Computed values

As measured, unstrained MgTe (β, wurtzite, P63mc) has a band gap of 3.49 eV (direct). When wurtzite MgTe (+1.5% shear, axes [112̄0] and [11̄00]) is calculated with revPBE0, the calculated E_gap is 4.03 eV.
Experiment gives unstrained Si (4-layer polytype, P63/mmc) a band gap of 1.2 eV (optical transmission). When hexagonal diamond Si (P63/mmc) (+3% biaxial strain in the (10-10) plane, other dimensions held) is calculated with HLE17, the calculated E_gap is 1.30 eV.
We ran r²SCAN+rVV10 on O1-NiO₂ (P3̄m1) and found that its calculated E_gap is 1.14 eV.
When Pt2 S1 Se5 Ta1 (P3m1) (+1.6% equibiaxial strain in (0001)) is calculated with HSE12+SOC, the calculated E_gap is 0.00 eV.
When Mo1 O2 S2 Tl2 (C2/c) (in the unit cell of K₂MoO₂S₂) is calculated with DFT-HSE06, the calculated E_gap is 2.79 eV.
We ran DFT-r2SCAN on Be1 Mg1 Te4 Zn2 (R3m) (-0.8% equibiaxial strain in (101̄0)) and found that its calculated E_gap is 2.21 eV.
When N3 Sc2 Ti1 (Immm) is calculated with AM05, the calculated E_gap is 0.00 eV.
We ran revTPSS on HfNi2Si2 (I4/mmm) (+1% uniaxial strain along [001]) and found that its calculated E_gap is 0.00 eV.